According to r²SCAN+SOC, La2BiTe (Cmme) (-0.75% biaxial strain in the (001) plane) has a DOS within ~0.4 eV of EF of 0.513 states/eV per atom.

At the DFT-LDA level, Cu2AgCo (#25) shows a magnetization M of 0.40 μB per atom.

At the r2SCAN meta-GGA level, Cd3MgSeTe3 (#38) shows a calculated Eg^dir of 1.170 eV.

According to HSE06+D3, SnPt2SSe5 (P3m1) (-1.2% biaxial strain in the (0001) plane) (remark: doubtful) has a calculated band-gap energy of 0.78 eV.

At the GGA-PBEsol level, Sn3Sb2Se6 (#162) (+1.5% [11-20]/[0001] shear strain) shows a DOS within ~0.4 eV of EF of 0.185 states/eV per atom, an E_strained − E_unstrained of 0.549 meV per atom and a stress in shear of 0.432 GPa.

At the PET-OMat-S (machine-learned potential) level, Ni3VTi2 (#166) shows a V/N of 13.1 A^3/atom.

At the HSE06 hybrid DFT level, Ni4Ru2WMoSi10 (#5) shows a DOS within ~0.4 eV of EF of 0.234 states/eV per atom.

According to r2SCAN meta-GGA, VCu5 (Cmmm) (on the lattice of VIr5) has a magnetization M of 0.49 μB per atom.

According to EAM (force field), Al5PtNi2 (#44) has a V/N of 14.7 A^3/atom.

According to MEAM (force field), MnFe3 (R-3m) (+1.2% uniaxial strain along [0001]) has a V/N of 11.9 A^3/atom.

At the GGA-PBEsol level, neptunium trichloride (NpCl3) (#176) shows a C44 of 30.10 GPa, a largest local magnetic moment (spin contribution) of 3.929 μ_B, a Poisson's ratio (Hill) of 0.268, a longitudinal sound speed in the polycrystalline material of 3.392 km s⁻¹, a vt (polycrystal) of 1.909 km s⁻¹ and a Debye temperature ΘD from the average sound velocity of 218.9 K.

At the HSE06 hybrid DFT level, GaSc3Y2N6 (#6) shows a calculated band-gap energy of 1.32 eV.

According to GGA-PBEsol, BaAg2Sn3 (P6/mmm) has a compression modulus of 55 GPa.

At the r²SCAN+rVV10 level, AgSbO2 (Pma2) shows an optical absorption threshold at 10 per micron of 2.574 eV, a R(589 nm) of 22.88 %, a real refractive index (589 nm) of 2.830, a k at 589 nm of 0.091, a real refractive index (193 nm) of 1.899 and a k at 193 nm of 1.257.

At the MS1 level, CsCl-type PdMn ((111)-plane biaxial strain: -3%, cell clamped out of plane) (remark: not the ground state) shows a magnetization M of 2.27 μB per atom.

As measured, InCsCl3 (charge-ordered distorted double perovskite, I4/m) has an optical gap of 2.9 eV (300 K, optical absorbance in diamond anvil cell). According to DFT-LDA, InCsCl3 (#221) has a calculated band-gap energy of 0.00 eV.

According to PET-OMat-S (machine-learned potential), Cr3Ni5 (Cmmm) has a compression modulus of 164 GPa.

At the LAK level, CsHgNO3Cl2 (P63/mmc) (remark: doubtful: it includes the strain energy of another functional's geometry) shows a ΔEf of -0.98 eV/atom.

At the r²SCAN-L level, ZrTaAu8 (Cmmm) shows a DOS within ~0.2 eV of EF of 0.491 states/eV per atom.

At the GGA-PBEsol level, Cu2SiSe3 (#14) ((001)-plane biaxial strain: -0.75%) shows a maximum distance from Si to its first-shell neighbors of 2.340 angstrom and a lattice strain Δd/d0 of the (001) planes of 0.735 %.

According to r2SCAN meta-GGA, MnFeRhGe (F-43m) (-2.4% biaxial strain in the (111) plane, other dimensions held) has a DOS within ~0.2 eV of EF of 0.575 states/eV per atom, an average Fermi velocity of 2.106 10⁵ m/s, a spin polarisation near the Fermi level of 74.44 %, a largest local magnetic moment (spin contribution) of 3.256 μ_B, an atomic orbital magnetic moment (most magnetic element) of 0.026 μ_B and an E_strained − E_unstrained of 23.29 meV per atom.

According to HSE06+D3, C18H10Cl2O2Se2 (#2) (at p = 4 GPa) has a V/N of 9.8 A^3/atom.

According to PBEsol+DMFT, Al4Fe2Mn (#166) (at p = 15 GPa) has a calculated band-gap energy of 0.00 eV.

According to AK13, Sc2In3AlN6 (P3m1) has a mean high-frequency relative permittivity of 7.798, an isotropically averaged refractive index n(λ → ∞) of 2.792 and an optical birefringence (extraordinary minus ordinary) of -0.006.